We ran RPBE+SOC on a freestanding sheet of ordered Sn0.5Ge0.5Se2 and found that its calculated band gap is 0.33 eV.
When Zn2HgSeTe2 (P3m1) ((0001) in-plane biaxial strain of -3.6%) is calculated with PBEsol0, the calculated band gap is 0.62 eV.
We ran HSE06@PBE on paraelectric TaLiO3 (remark: doubtful: the step to a band edge, which was taken from another method's bands, may not hold here) and found that its calculated band gap is 5.18 eV. In experiments on TaLiO3 (R3c), the band gap is 4.8 eV (powder, UV-vis diffuse reflectance).
We ran PBEsol on a freestanding sheet of ordered Sn0.5Ge0.5S0.5Se0.5 and found that its calculated band gap is 0.84 eV.
When anhydrite (CaSO4) (-2.4% biaxial strain in (001), no Poisson relaxation) is calculated with PBEsol, the calculated band gap is 6.26 eV.
We ran PBE on VW2HfN2 (P4mm) (P = 2 GPa) and found that its calculated band gap is 0.00 eV.
We ran GW (G₀W₀@PBE) on CuAu-ordered Ga0.5Al0.5N ((110) in-plane biaxial strain of -1%) and found that its calculated band gap is 3.88 eV.
We ran PBE on cubic TiPbO3 (Pm-3m) (relaxed from Pm-3m) and found that its calculated band gap is 1.64 eV.